compound & symmetry & case & experimental value & method & remark & result \\
\hline
InGaAl2N4 & Pm, no. 6 & - & - & BLYP & - & mean electron effective mass 0.18 electron masses \\
orthorhombic tridymite (SiO$_{2}$) & C222$_{1}$ & uniaxial strain ∥ [100]: -1% & unstrained SiO2 (phase not stated): band gap = 9.0 eV (300 K) & DFT-PBE & - & theoretical band gap 5.56 eV \\
CrPSe4 & - & sheet & - & DFT-PBEsol & - & ionization potential 5.18 eV \\
Sc$_{3}$InGaN$_{5}$ & Cm & - & - & DFT-PBEsol & - & theoretical smallest direct gap 1.400 eV \\
Mn4SeTe3 & P4mm & - & - & rev-vdW-DF2 & - & lattice constant a 4.063 Å; lattice constant c 12.05 Å; density 5.686 g/cm³; mean distance to the nearest neighbour 2.587 Å \\
BaCaTi$_{2}$O$_{6}$ & Amm2 & +2% equibiaxial strain in (001) & - & DFT-PBE & - & lowest optical phonon at the zone centre (negative if imaginary) -144.2 cm⁻¹; mean electronic relative permittivity 5.700; long-wavelength refractive index (mean over directions) 2.388 \\
Ni$_{3}$Cu$_{3}$Sn$_{2}$ & R$\bar{3}$m & at a pressure of 5 GPa & - & DFT-PBEsol & - & theoretical band gap 0.00 eV \\
Fe3GaB & Pm-3m & on the lattice of Fe3GaN & - & DFT-r2SCAN & - & density of states within about 0.2 eV of the Fermi level 0.885 states/eV per atom; spin polarisation near the Fermi level -42.98 %; largest spin moment on one atom 2.009 μB \\
NiIn$_{4}$ & Ccce & - & - & DFT-PBEsol & - & volume 22.0 Å³ per atom \\
wurtzite AlAs & P6$_{3}$mc & - & AlAs (F-43m): band gap = 2.2 eV (298 K) & HSE06@PBE & - & theoretical band gap 2.41 eV \\
NbTa$_{3}$ & P2/m & - & - & PET-OMAD-S (machine-learned potential) & without LO-TO splitting & highest zone-center phonon frequency 180 cm⁻¹ \\
Ti$_{3}$C$_{2}$Ge & P6$_{3}$/mmc & +1.6% equibiaxial strain in (0001) & - & DFT-PBEsol & - & volume 12.3 Å³ per atom \\
Sc$_{2}$In$_{3}$AlN$_{6}$ & Pm & +2% strain along [100], no Poisson relaxation & - & DFT-HSE06 & - & theoretical smallest direct gap 2.717 eV \\
Ga$_{2}$Al$_{2}$SbPAs$_{2}$ & Ama2 & - & - & PET-OMat-S (machine-learned potential) & - & longitudinal speed of sound in a polycrystal 5.131 km/s; transverse speed of sound in a polycrystal 2.977 km/s; elastic Debye temperature 339.1 K \\
ReMoO$_{6}$ & P42$_{1}$2 & - & - & DFT-PBEsol & - & density 5.830 g/cm³; mean distance to the nearest neighbour 1.856 Å; lattice constant a 5.323 Å; lattice constant c 7.604 Å; mean distance from the Re site to its 5 nearest neighbours 1.870 Å \\
PdSeS & Pca2$_{1}$ & +0.75% equibiaxial strain in (001) & unstrained PdSeS (alloy, Pbca): band gap = 0.65 eV & DFT-PBEsol & - & theoretical band gap 0.00 eV \\